Compound	Symmetry	System	Theory	Remark	Calculated E_g (direct) [eV]	observed
cubic ZrO2	-	-	r2SCAN meta-GGA	-	4.269	ZrO2 (monoclinic, P21/c): smallest direct gap = 5.3 eV (electron energy loss spectroscopy)
Ga8 S3 Se5	P3m1, no. 156	-1.5% (0001) biaxial strain	r2SCAN+D3(BJ)-ATM	-	1.705	-
Bi4 S1 Sb2 Te8	C2/m, no. 12	-	HSE06 hybrid DFT	-	0.585	-
NaBiSn2O6 (sodium bismuth tin oxide)	P4mm, no. 99	4.5 GPa	PBE0@PBE	-	4.786	-
ilmenite CdSnO3	-	biaxially strained by -1.5% in the (0001) plane, cell otherwise fixed	PBEsol+D3	-	1.162	unstrained CdSnO3 (ilmenite, R-3): band gap = 3.07 eV
anatase TiO2	-	-	rev-vdW-DF2	-	2.372	smallest direct gap = 3.5 eV (anatase)
As1 Na3 Se4	P-421c, no. 114	+0.75% (001) biaxial strain	DFT (PBEsol)	-	0.391	-
AgAlTe2 (silver aluminum telluride)	I-42d, no. 122	-	r2SCAN meta-GGA	-	1.681	band gap = 2.27 eV (300 K, room-temperature measurement quoted from Tell et al.)
Pb2HfTiO6 (lead hafnium titanium oxide)	I4/m, no. 87	+1.6% (001) biaxial strain	HSE06 hybrid DFT	-	3.638	-
Cu2InAlSe4 (copper indium aluminum selenide)	I-4, no. 82	[100] axis strained uniaxially by +3%	GLLB-SC	-	1.281	-
tetragonal BaTiO3	P4mm	+1% uniaxial strain along [001]	GLLB-SC	-	4.150	unstrained BaTiO3 (P4mm): smallest direct gap = 3.05 eV (298 K, optical absorption)
S1 Se5 Sn3	P3m1, no. 156	-	HSEsol	-	1.407	S1 Se5 Sn3 (alloy, P-3m1): optical gap = 1.41 eV (300 K, piezoreflectance)
Pb3 Se1 Te2	P-3m1, no. 164	at the lattice parameters of Sn3SeTe2	r2SCAN meta-GGA	-	0.756	-
cubic perovskite PbZrO3	-	-	HSE06 hybrid DFT	-	3.463	-
ScIn3N4 (scandium indium nitride)	P3m1, no. 156	-	PBE0	-	2.200	-
Ge1 O6 Si2	C2, no. 5	[100]–[010] shear strain: +4.5%	HSE06@PBE	-	6.603	-
P4 Si3	P63/m, no. 176	-	HSE06 hybrid DFT	doubtful: the step to a band edge, which was taken from another method's bands, may not hold here	0.584	-
KNa2AuO2 (potassium sodium gold oxide)	I4mm, no. 107	-	GW (G0W0 from PBE)	doubtful: the step to a band edge, which was taken from another method's bands, may not hold here	4.022	-
BiIn2GaSe6 (bismuth indium gallium selenide)	R3, no. 146	[11-20]–[0001] shear strain: +1.8%	PBE0@PBE	-	2.109	-
As1 In4 P3	Amm2, no. 38	-	HSE06@PBE	-	1.051	-
Al1 B1 Ga1 P3	P3m1, no. 156	-	PBEsol0	-	2.238	-
Al2InN3 (aluminum indium nitride)	P-3m1, no. 164	-1% (0001) biaxial strain	HSE06@PBE	-	3.952	-
Cd3PbTe4	Amm2	-	HSE06 hybrid DFT	-	1.538	-
willemite-II Si3N4	-	-	GLLB-SC	-	6.991	Si3N4 (γ, spinel, Fd-3m): band gap = 5.05 eV
alpha-Pb3SO6	-	-	PBE0@PBE	-	4.575	-
Cd2 S8 Se1 Te1 Zn8	Pm, no. 6	[100] axis strained uniaxially by +1.5%	HSE06@PBE	-	1.477	-
Sr2SnTiO6 (strontium tin titanium oxide)	I4/m, no. 87	-1.5% (100) biaxial strain	DFT (PBEsol)	-	3.188	-
MgSn3O4 (magnesium tin oxide)	P4mm, no. 99	4 GPa	DFT-LDA	-	1.619	-
Mg3CdO4 (magnesium cadmium oxide)	Pm-3m, no. 221	-	HSE06 hybrid DFT	-	4.717	-
La2YAl3O9 (lanthanum yttrium aluminum oxide)	Cmmm, no. 65	6 GPa	PBE0@PBE	-	6.012	-
Al2AsSb	R3m	+1.6% biaxial strain in the (0001) plane	HSE06@PBE	-	0.844	-
LaYAl2O6	P4/mmm	-	HSE06@PBE	-	5.080	-